Simulation summary

Calculations on Ru4Ge3C [R3] with GW (G0W0@PBE) (remark: doubtful: the step to a band edge, which was taken from another method's bands, may not hold here) yield a theoretical band-gap energy of 0.2 eV.
Calculations on Cr5Te8 [P-3m1] with LDA yield a theoretical band-gap energy of 0.0 eV.
With GW (G0W0@PBE), we obtain for 2H-SiC (+2% (0001) biaxial strain) a theoretical band-gap energy of 3.2 eV. As measured, unstrained SiC (2H, P63mc) has a band gap of 3.2 eV.
Calculations on trigonal YOF with HSE03 yield a theoretical band-gap energy of 6.4 eV. In the lab, it shows a band gap of 7.2 eV (powder).
With HSE06@PBE, we obtain for Y2GeSiO7 [Cm] a theoretical band-gap energy of 6.3 eV.
With PBE, we obtain for ordered GaAs0.2Sb0.8 [I-4m2] (-1% (110) biaxial strain) a theoretical band-gap energy of 0.0 eV. Measurements on unstrained GaAs0.2Sb0.8 (alloy, F-43m) find a band gap of 0.68 eV (polycrystal, 300 K, optical).
Calculations on GaAlB2N4 [Cm] (-1.5% [001] uniaxial strain) with PBEsol yield a theoretical band-gap energy of 3.9 eV.
With PBEsol, we obtain for ScCd2NbO6 [P4/mmm] a theoretical band-gap energy of 0.0 eV.
Calculations on Ba3HfTi2O9 [Pmm2] (+1.6% (001) biaxial strain) with LAK yield a theoretical band-gap energy of 2.6 eV.
Calculations on yavapaiite-type BaMoP2O8 with PBE yield a theoretical band-gap energy of 0.0 eV.
Calculations on BaSnO3 [Cmmm] (on the lattice of PbSnO3) with RPBE yield a theoretical band-gap energy of 0.7 eV. When BaSnO3 (cubic) is measured, the band gap is 2.95 eV (single crystal, indirect, undoped, optical absorption).
Calculations on SnTe [Fm-3m] (on the lattice of GeTe) with LDA yield a theoretical band-gap energy of 0.0 eV. Measurements on unstrained SnTe (NaCl type, Fm-3m) find a band gap of 0.18 eV (at L).
With HSE06@PBE, we obtain for Ga3Al3NAs5 [Pmm2] (+0.8% (001) biaxial strain) a theoretical band-gap energy of 1.1 eV.
Calculations on Ge5SiN8 [Pm] (+1% uniaxial strain along [001]) with HSE06@PBE yield a theoretical band-gap energy of 3.7 eV.
Calculations on a 2D slab of ordered HfS1.5Se0.5 with HSE06@PBE yield a theoretical band-gap energy of 1.8 eV.
With LAK, we obtain for CsKBrI [P4mm] (+1% (100) biaxial strain) a theoretical band-gap energy of 4.4 eV.